Calculated properties

Compound, Space group, Case, expt., Functional, Remark, Result
zinc-blende AlAs, F-43m, "(110) surface, 6.0 Å film", "AlAs (zincblende, F-43m): electron affinity = 3.5 eV (298 K)", DFT (LDA), -, electron affinity (EA) 5.3 eV
Sc3In2GaN6, C2/m, -, -, MACE-MPA-0 (machine-learned potential), doubtful: the cell and its end members may not have kept one structure, enthalpy of mixing ΔH_mix from the P4/mmm end members ScInN₂ and ScGaN₂ 2.459 meV per atom
Rb3AgCr2O8, P-3m1, -, -, MACE-MPA-0 (machine-learned potential), -, modulus of rigidity (Hill average) 4.66 GPa; Young's modulus (Voigt–Reuss–Hill average) 13.21 GPa; stiffness matrix element C11 34.38 GPa; stiffness matrix element C12 28.54 GPa; stiffness matrix element C13 13.54 GPa; stiffness matrix element C33 57.78 GPa
CoFe, -, "(110) surface slab, around 12 Å in thickness", -, DFT (PBEsol), -, work function Φ 4.9 eV
ordered Hf₀.₅Zr₀.₅O₂(010) surface, P2₁/m, film thickness 3.6 Å, -, HSE06@PBE, -, calculated electronic band gap 5.4 eV
TiS2, I-42d, "(110) surface, 7.6 Å film", -, DFT (PBEsol), "doubtful: the cells may differ in a second way, such as a distortion that only some of them made, so their differences needn't come from the stated change", average nearest-neighbor distance 2.262 Å; film thickness measured between the outermost atomic centers 5.139 Å; minimum distance between any two atoms 2.200 Å
FeSi-type RuSi, P213, "(001) surface, 4.7 Å film", bulk RuSi (P213): band gap = 0.31 eV (activated resistivity), rSCAN, -, calculated electronic band gap 0.0 eV
Pt(001) surface, Fm3̄m, film thickness 11.9 Å, Pt (Fm-3m): mean surface energy = 2.28 J/m² (at the melting point), MS2, doubtful: it includes the strain energy of another functional's geometry, surface energy γ 2.4 J m-2
cubic CdSe(110) surface, F4̄3m, film thickness 11.0 Å, -, bond-order (force field), -, surface energy γ 0.7 J m-2
AlSb(110) surface, F4̄3m, film thickness 13.2 Å, "ionisation energy = 5.15 eV (single crystal, (110) face, photoelectric threshold)", DFT (LDA), -, VBM depth below vacuum 5.0 eV
face-centered cubic Ag, -, "neutral C interstitial (Cᵢ), 27 atoms/cell", -, DFT (r2SCAN), doubtful, density of electronic states g(E) within roughly 0.4 eV on either side of the Fermi level 0.278 states/eV per atom
CoAg(112̄0) surface, P6̄m2, film thickness 9.3 Å, -, DFT (LDA), -, magnetic moment 0.8 Bohr magnetons per atom